[PBE+U+D3] hexagonal CuLaOS(11-20) slab in P-6m2, no. 187, slab thickness = 4.0 Å: ionization potential = 4.01 eV
[r²SCAN+D4] cubic C(111) slab in Fd-3m, no. 227, H-passivated thin film, t = 22.7 Å: ionization potential = 3.43 eV
[HSE06@PBE] monoclinic HfS3SeZr in Cm, no. 8, ultrathin sheet, 2L: ionization potential = 6.47 eV
[DFT-LDA] α-GeSe in Pnma, sheet, 2 layers: ionization potential = 4.71 eV; vs experiment: GeSe (orthorhombic (GeS-type, Pnma)): ionisation energy = 5.47 eV (photoemission)
[HSE06 hybrid DFT] HfSe2, ultrathin sheet: ionization potential = 6.11 eV
[r2SCAN meta-GGA] Ca2VN3 in C2/c, (001) surface, 11.5 Å film: ionization potential = 4.57 eV
[r2SCAN meta-GGA] HgCd2S2Se in P3m1, (11-20) surface, 8.5 Å film: ionization potential = 6.01 eV
[HSE06 hybrid DFT] trigonal InScSe3 in P3m1, no. 156, ultrathin sheet, thickness 1 layer (remark: doubtful): ionization potential = 5.22 eV
[HSE06@PBE] monoclinic BaF2I2Sr(010) slab in P21/m, no. 11, slab thickness = 4.6 Å: ionization potential = 7.00 eV
[r2SCAN meta-GGA] SnSi2Ge3 in P3m1, (11-20) surface, 6.1 Å film, hydrogen-capped: ionization potential = 4.84 eV
[DFT-LDA] cubic CdO(110) slab in F-43m, no. 216, slab thickness = 5.4 Å: ionization potential = 5.97 eV
[HSE06@PBE] W2Se3S in Cm, sheet, 2 layers (remark: doubtful): ionization potential = 5.15 eV
[GGA-PBEsol] Pb3C2Ge in P3m1, (11-20) surface, 5.9 Å film: ionization potential = 4.11 eV
[GGA-PBE] monoclinic NbO4Y(001) slab in P2/c, no. 13, slab thickness = 5.3 Å: ionization potential = 7.26 eV
[PBE+D2] hexagonal ILi(10-10) slab, slab thickness = 15.8 Å: ionization potential = 6.57 eV; vs experiment: ILi (Fm-3m): ionisation energy = 7.3 eV (photoemission threshold)
[GGA-PBE] tetragonal N3Sc2Y(110) slab in I4/mmm, no. 139, slab thickness = 9.3 Å: ionization potential = 3.16 eV
[GGA-PBE] orthorhombic O4SiSn(100) slab in Pmn21, no. 31, slab thickness = 5.9 Å: ionization potential = 7.25 eV
[TPSS] rhombohedral BiSb(11-20) slab in R3m, no. 160, slab thickness = 6.6 Å: ionization potential = 4.41 eV
[DFT-LDA] monoclinic CGe3Si4(010) slab in Cm, no. 8, slab thickness = 3.7 Å: ionization potential = 5.22 eV
[TPSS] GaSe, sheet: ionization potential = 5.88 eV
[GGA-PBEsol] chalcostibite CuS2Sb(100) slab, slab thickness = 15.0 Å: ionization potential = 5.10 eV; vs experiment: CuS2Sb (Pnma): ionisation energy = 4.98 eV (surface cleaned in vacuo, no thermal treatment, Sb- and S-rich surface, XPS)
[DFT-LDA] rhombohedral SeTeZn2(11-20) slab in R3m, no. 160, slab thickness = 6.3 Å: ionization potential = 5.47 eV
[GGA-PBE] wurtzite CdSe(10-10) slab in P63mc, no. 186, slab thickness = 14.9 Å: ionization potential = 5.63 eV; vs experiment: CdSe (wurtzite, P63mc): ionisation energy = 6.62 eV (photothreshold)
[GGA-PBE] HfO2, (001) film, about 8 Å thick, with W for the outermost Hf: ionization potential = 3.90 eV